Calculations on LuSBr (Pmmn) with optB86b-vdW yield a formation energy of -2.01 eV per atom.
Calculations on MgB2O4 (Pc) with r2SCAN yield a formation energy of -2.70 eV per atom.
Calculations on CsUNbO6 (P21/c) with r2SCAN yield a formation energy of -3.03 eV per atom.
Calculations on the potassium yttrium iridium oxide K3YIr2O9 (P63/mmc) with HSE06 yield a formation energy of -1.50 eV per atom.
Calculations on the rubidium thallium silver sulfide Rb2TlAgS2 (C2) with r2SCAN yield a formation energy of -0.79 eV per atom.
Calculations on Th2Au2In intermetallic (P4/mbm) with r2SCAN yield a formation energy of -0.72 eV per atom.
Calculations on the barium gallium hydride BaGa2H (P3m1) with r2SCAN yield a formation energy of -0.49 eV per atom.
With r2SCAN, we obtain for LuAuSi (F-43m) a formation energy of -0.72 eV per atom.
Calculations on the lutetium manganese iron oxide LuMnFeO4 (P21/m) with r2SCAN yield a formation energy of -2.54 eV per atom.
Calculations on the scandium ruthenium carbide Sc3RuC4 (Immm) with r2SCAN yield a formation energy of -0.57 eV per atom.
Calculations on YCl3 (P63/m) with r2SCAN yield a formation energy of -2.61 eV per atom. When YCl3 (C2/m) is measured, the formation enthalpy is -1000 kJ/mol (single crystal, 298 K).
With r2SCAN+rVV10, we obtain for Rb2BaPt2Te4 (Immm) a formation energy of -0.96 eV per atom.
Calculations on MgGa2 intermetallic (P63/mmc) with r2SCAN yield a formation energy of -0.15 eV per atom. Experiment gives MgGa2 (phase not stated) a formation enthalpy of -34.2 kJ/mol (referred to solid Mg and solid Ga).
With r2SCAN+U, we obtain for the sodium iron oxide Na5Fe4O9 (P-3m1) a formation energy of -1.70 eV per atom.
With r2SCAN, we obtain for Li2SrCaBi2 intermetallic (P-3m1) a formation energy of -0.97 eV per atom.
With r2SCAN, we obtain for BaFe2N2 (I4/mmm) a formation energy of -0.34 eV per atom.
With r2SCAN+U, we obtain for LiFe2F6 (P321) a formation energy of -2.71 eV per atom.
Calculations on Ca7Ir3 intermetallic (Im-3m) with r2SCAN yield a formation energy of -0.29 eV per atom.
Calculations on the niobium molybdenum cobalt boride NbMo2CoB3 (Cmcm) with r2SCAN yield a formation energy of -0.56 eV per atom.
With r2SCAN, we obtain for VW2CrB6 (Amm2) (no spin) a formation energy of -0.42 eV per atom.
With r2SCAN+rVV10, we obtain for HgSi2O4Cl2 (R-3m) a formation energy of -2.24 eV per atom.
With PBE, we obtain for TiNbMoAl intermetallic (F-43m) a formation energy of -0.23 eV per atom.
Calculations on BaMg(CO3)2 (R-3c) (spin polarization neglected) with r2SCAN yield a formation energy of -2.33 eV per atom. When BaMg(CO3)2 (R-3c) is measured, the formation enthalpy is -2351 kJ/mol, or -2.437 eV/atom (298.15 K, temperature dependence of the solubility product).
With PBE, we obtain for TbNi2Ga intermetallic (Pmma) a formation energy of -0.56 eV per atom.
Calculations on K2NiF4-type Rb2ZnF4 (I4/mmm) with r2SCAN+rVV10 yield a formation energy of -2.90 eV per atom.
With r2SCAN+rVV10, we obtain for KRe2ON3 (Pm) (spin polarization neglected) a formation energy of -0.67 eV per atom.
Calculations on the lanthanum iodide La2I3 (R-3m) with PBE yield a formation energy of -1.23 eV per atom.
With r2SCAN, we obtain for Na5Co3Mn2O10 (C2/m) a formation energy of -1.75 eV per atom.
Calculations on the calcium aluminum germanide CaAlGe (P-6m2) with r2SCAN yield a formation energy of -0.52 eV per atom.
Calculations on Zr2NTe2 (P-3m1) with vdW-DF-cx yield a formation energy of -1.21 eV per atom.
Calculations on the magnesium rhodium hydride Mg2RhH6 (Fm-3m) with r2SCAN yield a formation energy of -0.27 eV per atom.
Calculations on MgCdSiS4 (I-4) with r2SCAN yield a formation energy of -1.04 eV per atom.